PbCo2(HPO4)(PO4)(OH)·H2O (P21/m): theory against experiment

Volume. In the lab it is 10.02 Å³/atom (296 K, diffraction). Calculations give 10.08 Å³/atom with r2SCAN+U.